First-principles data

Q: What does MACE-MPA-0 (machine-learned potential) give for Na4CuPdF8 (space group P-1) (-1.6% biaxial strain in the (100) plane)?
A: The E(ε) − E(0) is 1.223 meV/atom and the average in-plane stress (σxx + σyy)/2 (tensile > 0) is -0.887 GPa.

Task: estimate the DFT-PBE result for ordered In0.5Ga0.125Al0.375N (space group Cm).
Answer: V/N 13.4 Å3/atom

Q: What does DFT (LDA) give for a two-dimensional (2D) nanosheet of Hf1 Se2 Sn2 Te4?
A: The density of states within about 0.2 eV of the Fermi energy is 0.269 states/eV per atom.

Q: What does DFT-r2SCAN give for ordered PbZr0.5Ti0.5O3 (space group Pmm2) (-0.5% (001) biaxial strain)?
A: The distance from O to its farthest first-shell neighbor is 2.112 Å.

Q: What does DFT-PBEsol give for Cd3Mg4S4Se3 (space group R3m) (-2.4% biaxial strain in the (11-20) plane)?
A: The a is 4.088 Å, the c-axis lattice parameter is 69.07 Å, the density is 3.891 g/cm3, the mean nearest-neighbour (NN) spacing is 2.470 Å, the minimum first-shell coordination distance d_min of Se is 2.522 Å and the distance from Se to its farthest first-shell neighbor is 2.615 Å.

Q: What does MACE-MPA-0 (machine-learned potential) give for In3AlO6 (space group Cm) (remark: without LO-TO splitting)?
A: The highest phonon wavenumber at q = 0 (without LO–TO splitting) is 671 cm-1.

Task: estimate the DFT (LDA) result for a sheet of CdCl2.
Answer: average in-plane Young's modulus of the sheet 27.97 N/m

Task: estimate the DFT-PBEsol result for chromium mononitride (space group I4/mmm) (+0.5% (001) biaxial strain).
Answer: net magnetic moment μ 0.00 μB per atom

Q: What does DFT-PBE give for γ-germanium(IV) nitride?
A: The density is 6.332 g/cm3, the mean nearest-neighbour (NN) spacing is 1.945 Å, the a is 8.314 Å and the shortest distance between germanium and a neighbouring atom is 1.918 Å.
As measured, it has a density of 6.57 g/cm³ (γ, spinel) and a = 8.213 Å (γ, spinel).

Task: estimate the HSE03 result for potassium tetrafluoroscandate (space group I-4m2) (in the KGaF4 lattice).
Answer: computed Eg (direct) 8.297 eV

Task: estimate the PBE+U result for In1 O5 V2 (space group Pmmn).
Answer: net magnetic moment μ 0.38 μB per atom

Q: What does DFT-r2SCAN give for Br12 Cd1 Cs4 Pb3 (space group Im-3m) (-1.2% (001) biaxial strain)?
A: The E(ε) − E(0) is 2.288 meV/atom and the average in-plane stress (σxx + σyy)/2 (tensile > 0) is -0.722 GPa.

Q: What does SCAN give for C3 Si3 Sn2 (space group Cm) (uniaxial strain ∥ [001]: +2.25%)?
A: The density of states within about 0.2 eV of the Fermi energy is 0.138 states/eV per atom.

Task: estimate the DFT-PBEsol result for Nb1 O6 Pb1 Sr2 (space group I4/m) (remark: doubtful: it includes the strain energy of another functional's geometry).
Answer: relative total energy (P4/mmm phase taken as zero) -110.0 meV/atom

Task: estimate the DFT (LDA) result for Al2 Ga1 P3 (space group P-3m1).
Answer: density of states within about 0.4 eV of the Fermi energy 0.375 states/eV per atom

Task: estimate the SevenNet-0 (machine-learned potential) result for Ge1 Si5 W3 (space group Fmm2).
Answer: V/N 14.0 Å3/atom

Q: What does DFT-PBEsol give for NbVO4 (space group Cmmm) (+2.25% biaxial strain in the (001) plane) (remark: not the ground state)?
A: The largest on-site spin moment is 0.938 Bohr magnetons, the E(ε) − E(0) is 11.22 meV/atom and the average in-plane stress (σxx + σyy)/2 (tensile > 0) is 7.278 GPa.

Task: estimate the DFT-PBEsol result for Al1 Ni2 P1 Ti2 (space group R3m).
Answer: CBM effective mass 0.91 m0

Task: estimate the DFT-PBE result for TaW4N5 (space group R-3m) (at 8 GPa).
Answer: density of states within about 0.2 eV of the Fermi energy 0.636 states/eV per atom

Q: What does DFT-HSE06 give for ordered MoS1.5Se0.5 (space group Pmn21) (remark: doubtful: it includes the strain energy of another functional's geometry)?
A: The energy difference ΔE with respect to the Pmm2 ordered configuration is -1.202 meV/atom.

Task: estimate the DFT-r2SCAN result for B2 NiZn.
Answer: V/N 11.6 Å3/atom
When NiZn (Pm-3m) is measured, the volume is 12.30 Å³/atom (diffraction).

Task: estimate the DFT-PBEsol result for Al1 Ga5 Sb6 (space group P3m1) (-0.75% (11-20) biaxial strain).
Answer: E(ε) − E(0) 1.151 meV/atom and average in-plane stress (σxx + σyy)/2 (tensile > 0) -0.815 GPa

Task: estimate the HSE06@PBE result for Na3BN2 (space group P21/c) (+1.6% biaxial strain in the (100) plane).
Answer: computed energy band gap 2.80 eV

Q: What does PET-OMat-S (machine-learned potential) give for K1 Mn1 P1 (space group P4/nmm)?
A: The V/N is 26.2 Å3/atom.
As measured, it has a volume of 22.77 Å³/atom (diffraction).